Simulation summary

crystal; space group; case; functional; remark; work function Φ [eV]; experimental value
HfTeS2; P21/m; sheet, 2 layers; PBE+D3(BJ); -; 4.59; -
CoTe; P6₃/mmc; (10-10) slab, t_film = 10.0 Å; PBE; -; 4.36; -
Sb₄PTe₅; -; nanosheet, middle one of the dopant pairs; PBE; doubtful; 5.00; -
Bi2Sb2SeS3Te2; -; neutral Te vacancy (next to 2 Bi and 4 Sb) in a sheet, 20-atom cell; WC; doubtful; 4.92; -
Nb₃CN₂; P-6m2; (11-20) slab, t_film = 9.0 Å; r2SCAN+D3(BJ); -; 4.11; -
Ba₂CuO₃; Immm; (001) slab, t_film = 13.0 Å; PBEsol; -; 1.70; -
β-Sn₃N₄; -; (0001) slab, t_film = 5.2 Å; PBE+D3(BJ); -; 5.49; -
Sr; Im-3m; (110) slab, t_film = 9.9 Å; PW91; -; 2.61; Sr (Fm-3m): work function 2.59 eV (experimental value quoted from Michaelson's 1977 compilation)
Cu₂GeSe₄; I-42m; (101) slab, t_film = 4.8 Å; PBE; -; 5.51; -
Hf₂Ti₇; Amm2; (010) slab, t_film = 20.4 Å; LDA; -; 4.52; -
rock-salt TiN; -; (001) slab, t_film = 4.2 Å; PBE; -; 2.64; TiN (Fm-3m): work function 3.74 eV
TiRuO₄; Cmmm; (010) slab, t_film = 6.7 Å; LDA; doubtful; 6.15; -